Calculated properties

| formula | symmetry | case | observed | functional | remark | result |
|---|---|---|---|---|---|---|
| Ta2Mo5 | I4/mmm | - | - | PBEsol | - | C33 429.6 GPa; C44 92.01 GPa; Voigt-Reuss-Hill Poisson ratio ν_VRH 0.320; polycrystalline P-wave velocity 5.660 km s⁻¹; shear sound speed (polycrystalline) 2.914 km s⁻¹; θ_D from the mean sound velocity 386.1 K |
| Fr2Na3BrCl4 | #8 | - | - | PBEsol | - | formation energy from the elements -1.82 eV per atom |
| Sn9Si | R3m | +2% biaxial strain in the (0001) plane | - | MGGAC | - | calculated bandgap energy 0.00 eV |
| MnFe2Al3 | #123 | at p = 12 GPa | - | HSE06 | - | calculated bandgap energy 0.00 eV |
| Pb2SeTe | #59 | - | - | SevenNet-l3i5 (machine-learned potential) | - | formation energy from the elements -0.46 eV per atom |
| MgHe2TiF6 | #225 | - | - | SevenNet-l3i5 (machine-learned potential) | - | bulk elastic modulus 96 GPa |
| Ga7As4Sb3 | #160 | - | - | r²SCAN | - | lattice parameter a 4.155 Å; cell length c 71.24 Å; D_calc 5.394 g/cm³; mean nearest-neighbour (NN) spacing 2.497 Å; shortest As–neighbor distance in the first coordination shell 2.451 Å; maximum distance from As to its first-shell neighbors 2.519 Å |
| Cs2KLuCl6 | #225 | - | - | TPSS | doubtful: the result may have an error that comes from the set-up or the analysis | mean atomic volume 33.7 Å³/atom |
| SnGeSi | #12 | (100) biaxial strain, ε_∥ = -2.4%, ε_⊥ = 0 | - | r²SCAN | - | mean nearest-neighbour (NN) spacing 2.441 Å; shortest Sn–neighbor distance in the first coordination shell 2.572 Å; maximum distance from Sn to its first-shell neighbors 2.784 Å |
| CuAl4Si | #166 | - | - | LDA | doubtful: it includes the strain energy of another functional's geometry | formation energy from the elements -0.07 eV per atom |
| Cd2Hg2Se2STe | Pm | - | - | PET-MAD-S 1.6 (machine-learned potential) | - | ω_max(Γ) of the simulation cell 238.1 1/cm; excess enthalpy over a mechanical mixture of Pm Cd2Hg2Se3Te and Pm Cd2Hg2S3Te 2.690 meV atom⁻¹ |
| Cd3HgSe4 | #121 | - | - | PBEsol | - | mean atomic volume 28.3 Å³/atom |
| ZrIrCoAl | F-43m | - | - | WC | - | magnetization M 0.25 Bohr magnetons per atom |
| ClI | #14 | - | - | HSE06+D3 | - | calculated minimum vertical band gap 2.483 eV |
| PdCuZn2 | #123 | - | - | WC | - | mean density of states in a window of roughly ±0.2 eV centred on E_F 0.350 states/eV per atom; average v_F 8.650 10⁵ m/s |
| SrRhNi | #74 | - | - | PBEsol | - | bulk resistivity at room temperature 24.6 μΩ cm |
| YAg5 | F-43m | - | - | PBEsol | without LO-TO splitting | highest-frequency Γ mode without LO–TO splitting 267 1/cm |
| Zn2STe | #160 | - | - | AM05 | - | calculated minimum vertical band gap 0.344 eV |
| CsBe4P3 | #123 | under uniaxial strain of +1% in the [100] direction | - | MACE-MPA-0 (machine-learned potential) | - | E_strained − E_unstrained 0.684 meV atom⁻¹; uniaxial stress (+ tensile, − compressive) 1.265 GPa |
| CuC2N2S2 | #12 | - | CuC2N2S2 (triclinic chain structure, P-1): ordered moment 0.3 μB (for Cu, 1.4 K, powder neutron diffraction) | LDA | - | mean density of states in a window of roughly ±0.2 eV centred on E_F 0.773 states/eV per atom; maximum spin magnetic moment on a single atom 0.001 Bohr magnetons |
| ZnNiSb | #216 | - | - | r²SCAN | - | λ_ep 0.315; electron MFP at 300 K 13.43 nm |
| BaO2 | #63 | - | - | HSE06 | doubtful: it relaxed to a cell whose proportions differ from the given one's by over 8% | calculated minimum vertical band gap 4.346 eV |
| InB4NP4 | R3m | - | - | r²SCAN | - | D_calc 3.917 g/cm³; mean nearest-neighbour (NN) spacing 1.899 Å; lattice parameter a 3.270 Å; cell length c 40.66 Å; average P-site bond length (first coordination sphere) 1.992 Å |
| trigonal BaSi2 | #164 | (10-10) biaxial strain, ε_∥ = +1.5%, ε_⊥ = 0 | unstrained BaSi2 (phase not stated): band gap 1.3 eV (indirect, approximate) | r2SCAN+rVV10+SOC | - | calculated bandgap energy 0.00 eV |
| TlHSe | #2 | - | - | r2SCAN+D3(BJ)+SOC | - | electron band mass 0.23 m0 |
| Mg3Zn3GeO8 | #12 | - | - | MACE-MPA-0 (machine-learned potential) | - | formation energy from the elements -2.09 eV per atom |
| Pd4Au | #71 | (010) biaxial strain, ε_∥ = +1.5%, ε_⊥ = 0 | - | PBEsol | without LO-TO splitting | highest-frequency Γ mode without LO–TO splitting 194 1/cm |
| KMg2InSe2S2 | #42 | - | - | HSE06 | - | formation energy from the elements -1.17 eV per atom |
| Rb2MnSnS4 | #121 | - | - | TASK | - | magnetization M 0.00 Bohr magnetons per atom |
| IrRhZnGa | #216 | (110) in-plane biaxial strain of +1.5% | - | r2SCAN+SOC | - | mean atomic volume 13.7 Å³/atom |
| TiRh2Ge2 | #139 | (001) in-plane biaxial strain of +2% | - | r²SCAN | - | mean atomic volume 16.2 Å³/atom |
| Cs2LiAg3F6 | #5 | - | - | r2SCAN+D4 | doubtful: it includes the strain energy of another functional's geometry | formation energy from the elements -2.04 eV per atom |